First-principles data

NiZnSn8 (C222), +1.5% biaxial strain in the (100) plane by RPBE -> calculated VBM–CBM gap 0.00 eV
L12 LuAl3, biaxially strained by +2% in the (001) plane, cell otherwise fixed by PET-OMAD-S (machine-learned potential) -> strain energy per atom 5.309 meV/atom, ⟨σ∥⟩ (tension positive) 2.761 GPa
gallium antimonide (GaSb) (P4/mmm), lattice fixed to that of AlSb by LDA -> softest optical mode frequency at q = 0 (negative if unstable) 74.66 cm-1
TiO2 (P42/nmc) by PBE -> calculated VBM–CBM gap 2.47 eV; vs experimental value: TiO2 (anatase, I41/amd): band gap 3.2 eV
niobium bromide (NbBr4) (C2/m) by r2SCAN+D3(BJ) -> min. Br–1NN distance 2.467 Å, distance from Br to its farthest first-shell neighbor 2.700 Å
potassium tungsten oxide (K3W4O12) (Im-3m), at 4 GPa by PBEsol -> lattice parameter a 7.729 Å, density 7.515 g/cm³, mean NN distance 2.057 Å, min. O–1NN distance 1.932 Å, distance from O to its farthest first-shell neighbor 1.932 Å, (V − V0)/V0 -1.679 %
Mo2 S3 Te1 (P-6m2), under biaxial strain of -2% in the (0001) plane by LDA -> strain energy per atom 11.27 meV/atom, ⟨σ∥⟩ (tension positive) -5.155 GPa
F2 Nb1 Ni1 O2 (C2/c) by PBE+U -> net magnetic moment μ 0.17 μB per atom
indium niobium carbide (InNbC2) (P63mc), under biaxial strain of -4.5% in the (0001) plane by PBEsol -> lattice parameter a 3.402 Å, lattice parameter c 11.48 Å, density 6.690 g/cm³, mean NN distance 2.025 Å, min. In–1NN distance 2.154 Å, distance from In to its farthest first-shell neighbor 2.264 Å
strontium calcium titanium oxide (SrCaTi2O6) (I-42m), under biaxial strain of -1.2% in the (001) plane by r²SCAN -> calculated VBM–CBM gap 2.67 eV
B2 ScRu (Pm-3m), +3% strain along the [110] axis, no transverse cell relaxation by PBE -> electronic density of states near the Fermi level (within about 0.2 eV) 0.979 states/eV per atom, mean Fermi speed 4.935 10⁵ m/s, strain energy per atom 9.358 meV/atom, uniaxial stress (+ tensile, − compressive) 5.774 GPa
rock salt EuS, +1.6% strain along the [111] axis, no transverse cell relaxation by PBE (remark: doubtful) -> electronic density of states near the Fermi level (within about 0.2 eV) 0.716 states/eV per atom, spin polarisation in the vicinity of the Fermi level 83.41 %
MoBiF (P-6m2) by rev-vdW-DF2 -> density 9.192 g/cm³, mean NN distance 2.590 Å, lattice parameter a 3.221 Å, lattice parameter c 13.03 Å, mean distance d_avg of the 12 nearest atoms from the Bi site 3.214 Å
wurtzite ZnO (P63mc), -2% uniaxial strain along [1-100] by PBE+U -> CBM effective mass 0.21 m₀; vs experimental value: unstrained ZnO (P63mc): electron mass 0.26 m_e
RePdAgIn intermetallic (F-43m) by PBE -> E_form 0.52 eV per atom
Ge2 O8 Ti1 Zr1 (P-42m) by r²SCAN -> calculated minimum direct energy gap 1.945 eV
t-ZrO2 by LDA -> mean electronic dielectric constant ε∞ 5.578; vs experimental value: electronic permittivity 4.9 (tetragonal, orientation average)
half-Heusler DyPtBi, under biaxial strain of +3.6% in the (001) plane by TPSS -> electronic density of states near the Fermi level (within about 0.2 eV) 1.614 states/eV per atom, mean Fermi speed 0.900 10⁵ m/s, spin polarisation in the vicinity of the Fermi level -85.73 %, highest spin magnetic moment among all atomic sites 4.555 μ_B
GeSiCSn (R3m), +2% uniaxial strain along [0001] by rSCAN -> electronic density of states near the Fermi level (within about 0.2 eV) 0.033 states/eV per atom
scandium zirconium oxide (Sc2ZrO5) (Cmc21) by rigid-ion Morse (force field) -> atomic volume 13.7 A^3/atom
yttrium aluminum nitride (Y5AlN6) (P-6m2) by PBEsol -> calculated minimum direct energy gap 1.046 eV
SnMoSe2Te2, sheet by PET-OMat-S (machine-learned potential) -> E_form -0.15 eV per atom
molybdenum aluminum carbide (Mo4AlC3) (P63/mmc), -3% strain applied along the [11-20] axis by PBEsol -> electronic density of states near the Fermi level (within about 0.4 eV) 0.663 states/eV per atom, strain energy per atom 7.184 meV/atom, uniaxial stress (+ tensile, − compressive) -4.935 GPa
Ca1 N2 Si1 (P-6m2) by optB88-vdW -> electronic density of states near the Fermi level (within about 0.2 eV) 0.791 states/eV per atom, mean Fermi speed 3.016 10⁵ m/s